First-principles data

## EuGeKS4 (space group P21, No. 4)
B3LYP results
theoretical direct band gap: 1.19 eV
lab value: band gap = 1.71 eV

## Sr(NO3)2 (space group Pa-3)
r2SCAN+D4 results
mean atomic volume: 12.8 Å^3/atom
lab value: volume = 13.09 Å³/atom (diffraction)

## ammonium chloride (NH4Cl) (space group P-43m, No. 215)
revPBE results
bulk modulus B_0: 17 GPa
lab value: NH4Cl (solid, Pm-3m): bulk modulus = 17.8 GPa (single crystal, 298 K, from single-crystal elastic constants, cubic)

## Sr-122 (SrFe2As2) (space group I4/mmm, No. 139)
vdW-DF-cx results
E_f: -0.60 eV/atom

## Gd5Si3 (space group P63/mcm, No. 193)
rVV10 results
mean atomic volume: 25.7 Å^3/atom
lab value: volume = 25.19 Å³/atom (diffraction)

## BRe3 (space group Cmcm, No. 63)
RPBE results
mean atomic volume: 12.7 Å^3/atom
lab value: volume = 12.21 Å³/atom (diffraction)

## CdCl2 (space group R-3m)
HSEsol results
remark: the highest of several in any direction
Γ-point LO phonon wavenumber: 238 cm⁻¹

## spinel mercury chromium sulfide
LAK results
net spin moment: 0.86 Bohr magnetons per atom
lab value: saturation moment per atom = 0.78 μB (spinel, in a saturating field, metamagnetic, spiral order in zero field)

## PRe2 (space group Pnma, No. 62)
BLYP results
elastic stiffness coefficient c33: 408 GPa
elastic stiffness coefficient c44: 161 GPa
elastic stiffness coefficient c66: 150 GPa

## chalcopyrite ZnGeAs2 (space group I-42d)
DFT-HSE06 results
bulk modulus B_0: 69 GPa

## Cs2Se8Sn3Zn (space group P212121, No. 19)
vdW-DF3-opt2 results
theoretical electronic band gap: 0.90 eV
lab value: band gap = 2.12 eV (orthorhombic)

## triiron aluminide (Fe3Al) (space group Fm-3m, No. 225)
vdW-DF2 results
mean atomic volume: 12.4 Å^3/atom

## Mn5O12Si3 garnet
DFT-HSE06 results
E_f: -2.36 eV/atom

## potassium dimolybdate (K2Mo2O7) (space group P-1, No. 2)
RPBE results
remark: it relaxed far from the starting structure
static ε_r: 11.0
lab value: static permittivity = 9.8 (ceramic, 298 K, microwave frequency, 94.1% dense, cold sintered at 120 C)

## α-tin (space group Fd-3m, No. 227)
RPBE results
mean atomic volume: 38.1 Å^3/atom
lab value: volume = 34.19 Å³/atom (diffraction)

## ilmenite-type magnesium metasilicate
DFT (LDA) results
E_f: -3.13 eV/atom
lab value: formation enthalpy = -1486.6 kJ/mol (ilmenite, 298 K)